With LDA, we obtain for Hf3SSe5 (R3) (-1% biaxial strain in the (0001) plane) a hole mass (harmonic mean over directions) of 0.242 m_e.
Calculations on Sr3Fe2O5Br2 (I4/mmm) (+0.5% biaxial strain in the (001) plane) with PBE+D3(BJ) (remark: not the ground state) yield a lattice constant a of 3.937 Å, a lattice constant c of 25.43 Å, a density of 5.177 g/cm³, a mean distance to the nearest neighbour of 2.308 Å, a shortest distance from Sr to its first shell of neighbours of 2.534 Å and a longest distance from Sr to its first shell of neighbours of 2.867 Å. When unstrained Sr3Fe2O5Br2 (I4/mmm) is measured, a = 3.955, c = 25.415 Å (diffraction).